Simulation summary

| Formula | Space group | System | Theory | Result | lab value |
|---|---|---|---|---|---|
| Cl5CuLi4 | I4/mmm | - | r2SCAN+rVV10 | holes' distance to the next band at their edge 0.50 eV; electrons' least distance to the next band, among the states near their edge 2.21 eV; holes' least distance to the next band, among the states near their edge 0.40 eV; distance from the electrons' edge to the other spin's 0.00 eV; distance from the holes' edge to the other spin's 0.00 eV | - |
| lutetium bromide | R-3 | - | derived from a calculation of effective masses (r2SCAN on HSE06+D3's structure, without spin-orbit coupling) | ratio of the heavier carrier's mean mass to the lighter one's in r2SCAN 1.16 | - |
| GdP5 | P21/m | - | time-dependent LDA | main peak of electron energy loss by TDDFT 17.9 eV | - |
| KNaTe | Pnma | - | r2SCAN+rVV10 | mean linear thermal expansion at 300 K in the full quasi-harmonic approximation by r2SCAN 30.8 10⁻⁶/K; share of the positive part of the expansion at 300 K that modes with a negative Grüneisen parameter cancel, by r2SCAN 0.0 %; adiabatic warming under pressure at 300 K by r2SCAN with dispersion forces 19.9 K/GPa | - |
| BaIr2 | Fd-3m | - | r2SCAN meta-GGA | largest atomic moment 0.28 μB; magnetisation 0.10 T; size of the spin polarisation at Fermi level 4 %; lead of parallel spins over the best other order 6 meV per magnetic atom | - |
| Hf2CoCuSn2 | I-42d | element: Sn | PBEsol, harmonic | root-mean-square displacement of Sn along one axis at 298 K by PBEsol 0.065 Å | - |
| Na2SrZnSb2 | Pmc21 | - | r2SCAN+rVV10 | density 4.45 g/cm³; energy above competing phases -9 meV/atom; cohesive energy 2.64 eV/atom | - |
| sodium nitrate | R32 | - | r2SCAN meta-GGA | volume 12.6 Å³ per atom | NaNO3 (R-3c): volume 12.69 Å³/atom (diffraction) |